| compound | symmetry | case | theory | remark | result | experimental value |
|---|---|---|---|---|---|---|
| tetragonal CrB | I41/amd | at 10 GPa | PET-OMat-S (machine-learned potential) | - | volume 8.1 Å³ per atom | CrB (Cmcm) at ambient pressure: volume 8.55 Å³/atom (diffraction) |
| zircon-type hafnium silicate | - | -0.5% biaxial strain in the (001) plane | HSE06 | - | volume 10.6 Å³ per atom | unstrained HfSiO4 (I41/amd): volume 10.73 Å³/atom (diffraction) |
| VPt3 | P63/mmc | spins ferromagnetic | TASK | - | density of states within about 0.2 eV of the Fermi level 1.054 states/eV per atom; spin polarisation near the Fermi level 55.22 %; largest spin moment on one atom 1.764 μB | VPt3 (phase not stated): ordered moment 1 μB (for V, 1.7 K, atomically ordered) |
| Sc2SSe2 | R3m | - | rev-vdW-DF2 | - | volume 23.1 Å³ per atom | - |
| FeAu2In2 | P-3m1 | - | PET-OMat-S (machine-learned potential) | - | volume 20.7 Å³ per atom | - |
| U4Ir4TlIn | P4/m | +1.5% biaxial strain in the (001) plane | r²SCAN | doubtful | energy relative to the unstrained cell 4.564 meV/atom; mean in-plane stress, positive in tension 2.343 GPa | - |
| CdZn5S6 | R3 | - | mBJ | - | mean electron effective mass 0.27 electron masses | - |
| X2-yttrium orthosilicate | C2/c | +2% biaxial strain in the (001) plane | GGA-PBEsol | doubtful | hole mass (harmonic mean over directions) 2.002 m_e | - |
| SrCoSb | P63/mmc | - | GGA-PBEsol | without LO-TO splitting | highest zone-center phonon frequency 250 cm⁻¹ | - |
| C6FI2N3O6 | C2 | +1% uniaxial strain along [001] | HSE06+D3 | - | lattice constant a 10.97 Å; lattice constant b 8.748 Å; lattice constant c 6.441 Å; density 2.608 g/cm³; mean distance to the nearest neighbour 1.372 Å; shortest distance from F to its first shell of neighbours 1.315 Å | - |
| Ni5Pd | P4/mmm | no spin | r²SCAN | - | density of states within about 0.2 eV of the Fermi level 2.430 states/eV per atom; energy relative to the ferromagnetic start 122.9 meV per Ni atom | - |
| LaCu3O4 | Pm-3n | - | r2SCAN+D3(BJ) | - | density of states within about 0.4 eV of the Fermi level 0.401 states/eV per atom | - |
| ordered In0.25Al0.75P0.75Sb0.25 | Pmm2 | - | GGA-PBEsol | doubtful | hole mass (harmonic mean over directions) 0.251 m_e | - |
| Co2InGe | Fm-3m | - | rSCAN | - | net magnetic moment 0.41 μB per atom | - |
| Co4Pd5Ni | P2/m | - | EAM (force field) | without LO-TO splitting | highest zone-center phonon frequency 258 cm⁻¹ | - |
| ordered Hf0.125Zr0.875 | Immm | - | r²SCAN | - | density 7.348 g/cm³; mean distance to the nearest neighbour 2.956 Å; lattice constant a 3.137 Å; lattice constant b 9.924 Å; lattice constant c 11.86 Å; mean distance from the Hf site to its 14 nearest neighbours 3.302 Å | - |
| MgAl2GeO6 | R-3 | - | TASK | - | hole mass (harmonic mean over directions) 2.422 m_e; median energy of the optical transitions 15.36 eV | - |
| Cr4MoN3 | P63/mmc | - | r²SCAN | - | formation energy -0.45 eV per atom | - |
| C28H32CdO9 | C2 | at 3 GPa | r2SCAN+rVV10 | - | calculated smallest direct gap 2.886 eV | - |
| YLuBi2 | P4/mmm | - | r²SCAN | - | density of states within about 0.2 eV of the Fermi level 0.101 states/eV per atom; shear modulus (Hill average) 37.58 GPa; Young's modulus (Hill average) 93.12 GPa; elastic constant C11 107.2 GPa; elastic constant C12 52.44 GPa; elastic constant C13 18.56 GPa | - |
| CuGe2As3 | Cc | at 1 GPa | r²SCAN | - | volume 21.7 Å³ per atom | - |
| BeMg2Te3 | Cmc21 | - | TASK | - | calculated band gap 4.18 eV | - |
| Mo2FePt9 | P4/mmm | on the lattice of Cr2FePt9 | r²SCAN | - | transverse speed of sound in a polycrystal 2.306 km/s; elastic Debye temperature 314.6 K | - |
| TaSn2 | P6222 | - | PET-MAD-S 1.6 (machine-learned potential) | - | volume 20.5 Å³ per atom | TaSn2 (Fddd): volume 22.04 Å³/atom (diffraction) |
| V4CrMn | P4/mmm | -1.2% biaxial strain in the (100) plane | r²SCAN | - | volume 12.2 Å³ per atom | - |
| Li2SnI4 | P1 | P1 order with 62% unlike pairs | GGA-PBEsol | - | hole mass (harmonic mean over directions) 0.836 m_e; energy relative to the C2/m order -1.306 meV/atom | - |
| MnPt2Ni3 | Pmmm | at 4 GPa | r²SCAN | - | net magnetic moment 1.09 μB per atom | - |
| YVOSe2 | C2/m | no spin | r²SCAN | doubtful: it includes the strain energy of another functional's geometry | energy relative to the ferromagnetic start 1028 meV per V atom | - |
| double perovskite LiBa2O6I | - | - | BEEF-vdW | - | shear modulus (Hill average) 41.61 GPa; Young's modulus (Hill average) 105.7 GPa; elastic constant C11 105.6 GPa; elastic constant C12 61.93 GPa; elastic constant C44 64.00 GPa | - |
| Ta5TiSi8 | Amm2 | - | PET-OMAD-S (machine-learned potential) | - | formation energy -0.44 eV per atom | - |
| cesium sodium scandium chloride double perovskite | Fm-3m | +2% biaxial strain in the (001) plane | r²SCAN | doubtful | hole mass (harmonic mean over directions) 1.845 m_e | - |
| PtIrGeSi | Pm | - | SevenNet-0 (machine-learned potential) | without LO-TO splitting | highest zone-center phonon frequency 342 cm⁻¹ | - |